First-principles data

Calculations on ordered TiS<sub>0.5</sub>Se<sub>0.5</sub>Te (space group R3m, no. 160) with BEEF-vdW yield a formation enthalpy of -0.9 eV atom⁻¹.
With PBEsol, we obtain for BaCa<sub>2</sub>Cu<sub>2</sub>In<sub>2</sub> intermetallic (space group R-3m, no. 166) a formation enthalpy of -0.2 eV atom⁻¹.
Calculations on ordered HgTe<sub>0.5</sub>S<sub>0.25</sub>Se<sub>0.25</sub> (space group Cm, no. 8) with r²SCAN yield a formation enthalpy of -0.2 eV atom⁻¹.
Calculations on ordered Sr<sub>0.5</sub>Ca<sub>0.5</sub>Se<sub>2</sub> (space group P4/nbm, no. 125) with PBEsol yield a formation enthalpy of -1.3 eV atom⁻¹.
With MACE-MPA-0 (machine-learned potential), we obtain for V<sub>2</sub>Cu<sub>3</sub> intermetallic (space group I4/mmm, no. 139) a formation enthalpy of 0.1 eV atom⁻¹.
Calculations on the strontium zinc phosphide SrZn<sub>5</sub>P<sub>4</sub> (space group P-3m1, no. 164) with HSE06 (remark: doubtful: it includes the strain energy of another functional's geometry) yield a formation enthalpy of -0.4 eV atom⁻¹.
With r²SCAN, we obtain for V<sub>2</sub>Mn intermetallic (space group I4/mmm, no. 139) a formation enthalpy of -0.1 eV atom⁻¹.
Calculations on an atomically thin sheet of tin platinum sulfide Sn<sub>2</sub>PtS<sub>6</sub> with PBEsol yield a formation enthalpy of -0.5 eV atom⁻¹.
Calculations on In5Ga3As8 (space group C2/m) with SevenNet-0 (machine-learned potential) yield a formation enthalpy of -0.1 eV atom⁻¹.
With WC, we obtain for ScAuNiGa (space group P63mc) (remark: doubtful: it includes the strain energy of another functional's geometry) a formation enthalpy of -0.6 eV atom⁻¹.
With r²SCAN, we obtain for ordered In<sub>0.8</sub>Ga<sub>0.2</sub>As<sub>0.6</sub>Sb<sub>0.4</sub> (space group Imm2, no. 44) a formation enthalpy of -0.1 eV atom⁻¹.
With MS-PBEl, we obtain for Nb2Cu3 (space group P4/nmm) (remark: doubtful: it includes the strain energy of another functional's geometry) a formation enthalpy of 0.1 eV atom⁻¹.
With MS-PBEl, we obtain for the potassium titanium tungsten nitride K<sub>2</sub>TiWN<sub>4</sub> (space group I-4, no. 82) a formation enthalpy of -0.7 eV atom⁻¹.
Calculations on PtAu intermetallic (space group R-3m, no. 166) with TPSS yield a formation enthalpy of 0.0 eV atom⁻¹.
Calculations on MnCo<sub>5</sub>Ga<sub>2</sub> intermetallic (space group I4/mmm, no. 139) with PET-OMat-S (machine-learned potential) yield a formation enthalpy of -0.1 eV atom⁻¹.
With TPSS, we obtain for TiNi<sub>3</sub> intermetallic (space group Pmmn, no. 59) (remark: doubtful: it includes the strain energy of another functional's geometry) a formation enthalpy of -0.4 eV atom⁻¹. As measured, TiNi3 (P63/mmc) has a formation enthalpy of -168.8 kJ/mol, or -0.4374 eV/atom (298 K, direct synthesis calorimetry).
Calculations on C<sub>3</sub>S<sub>2</sub> (space group Cmce, no. 64) with LDA (remark: doubtful: it includes the strain energy of another functional's geometry) yield a formation enthalpy of 0.7 eV atom⁻¹.
Calculations on the tungsten titanium telluride WTiTe<sub>4</sub> (space group Cm, no. 8) with rVV10 yield a formation enthalpy of -0.2 eV atom⁻¹.
Calculations on Hf<sub>2</sub>ZrSiO<sub>8</sub> (space group P-42m, no. 111) with LAK yield a formation enthalpy of -3.6 eV atom⁻¹.
With mBEEF, we obtain for Ag1 Cu1 Na2 Te2 (space group #187) a formation enthalpy of -0.6 eV atom⁻¹.
With HSE06+D3(BJ), we obtain for ordered Hf<sub>0.5</sub>Ti<sub>0.5</sub>S<sub>1.5</sub>Se<sub>0.5</sub> (space group Pm, no. 6) a formation enthalpy of -1.6 eV atom⁻¹.
With HSE06, we obtain for NbPt<sub>2</sub>Se<sub>5</sub>Te (space group P3m1, no. 156) (remark: doubtful: it includes the strain energy of another functional's geometry) a formation enthalpy of -0.5 eV atom⁻¹.
Calculations on Lu1 Nb1 S4 (space group #15) with PBEsol yield a formation enthalpy of -1.3 eV atom⁻¹.
With TM, we obtain for K<sub>3</sub>InH<sub>2</sub>F<sub>4</sub> (space group C2/m, no. 12) (remark: doubtful: it includes the strain energy of another functional's geometry) a formation enthalpy of -2.0 eV atom⁻¹.
With mBEEF, we obtain for Ti<sub>8</sub>In intermetallic (space group I4/mmm, no. 139) (remark: doubtful: it includes the strain energy of another functional's geometry) a formation enthalpy of -0.1 eV atom⁻¹.
With r²SCAN, we obtain for the nickel silver manganese oxide NiAg<sub>2</sub>Mn<sub>2</sub>O<sub>6</sub> (space group R-3, no. 148) (remark: not the ground state) a formation enthalpy of -1.4 eV atom⁻¹.
Calculations on the magnesium cadmium sulfide MgCd<sub>6</sub>S<sub>7</sub> (space group R3m, no. 160) with PET-OMat-S (machine-learned potential) yield a formation enthalpy of -0.8 eV atom⁻¹.
With LDA, we obtain for Sc<sub>2</sub>CI<sub>2</sub> (space group R-3m, no. 166) (initial structure: C2/m) (remark: doubtful: it includes the strain energy of another functional's geometry) a formation enthalpy of -1.2 eV atom⁻¹.
With PET-MAD-S 1.6 (machine-learned potential), we obtain for Pb4SSe2Te (space group I-4m2) a formation enthalpy of -0.6 eV atom⁻¹.
Calculations on MnNi<sub>7</sub> intermetallic (space group Cmmm, no. 65) with PET-OMat-S (machine-learned potential) yield a formation enthalpy of -0.1 eV atom⁻¹.
Calculations on the scandium aluminum oxide ScAlO<sub>3</sub> (space group P2<sub>1</sub>/m, no. 11) with GAM yield a formation enthalpy of -2.8 eV atom⁻¹.
With r²SCAN, we obtain for FeBi2O6 (space group Pnnm) a formation enthalpy of -1.2 eV atom⁻¹.